Simulation summary

Calculations on Sr2SnS3 [C2/c, #15] with SevenNet-l3i5 (machine-learned potential) yield an isotropic aggregate VS of 2.505 km/s and a Debye characteristic temperature from elastic data of 276.1 K.
Calculations on ordered Zr0.5Ti0.5Si0.75Ge0.25Te [Cc, #9] with PET-MAD-S 1.6 (machine-learned potential) (remark: doubtful: it relaxed to a cell whose proportions differ from the given one's by over 8%) yield an isotropic aggregate VS of 2.270 km/s and a Debye characteristic temperature from elastic data of 265.8 K.
With GGA-PBEsol, we obtain for B5PAs3Sb [R3m, #160] an isotropic aggregate VS of 4.834 km/s and a Debye characteristic temperature from elastic data of 655.6 K.
Experiment gives RuGa2 (orthorhombic TiSi2 type, Fddd) a Debye temperature of 450 K (ceramic, from elastic constants, ultrasonic pulse echo). With HSE, we obtain for RuGa2 [P4/mmm, #123] an isotropic aggregate VS of 3.085 km/s and a Debye characteristic temperature from elastic data of 400.6 K.